Simulation summary

PBEsol on HSE06 bands + spin-orbit coupling gives TiSi2C3 [#119] an electron mobility at 300 K (mean over directions) of 66.84 cm²/(V s), an electron mobility at 300 K (in the basal plane) of 96.45 cm²/(V s), an electron mobility at 300 K (along c) of 7.613 cm²/(V s), an electron mobility at 300 K (in the strained plane, on average) of 96.45 cm²/(V s) and an electron mobility at 300 K (normal to the strained plane) of 7.613 cm²/(V s).
HSE06@PBE predicts that O3-NaRhO2 [R-3m] has a computed band gap of 3.1 eV. When it is measured, the band gap is 1.8 eV (298 K, UV-vis diffuse reflectance).
DFT-LDA predicts that Ca2NCl [#166] (in the Sr2NCl lattice) has a computed band gap of 2.1 eV.
DFT (PBEsol) predicts that NbTaW2 [#123] has a density of states within about 0.2 eV of the Fermi level of 0.629 states/eV per atom, a mean Fermi velocity of 7.423 10⁵ m/s, a shear modulus (Hill average) of 83.54 GPa, a Young's modulus (Hill average) of 226.4 GPa, an elastic constant C11 of 366.0 GPa and an elastic constant C12 of 219.0 GPa.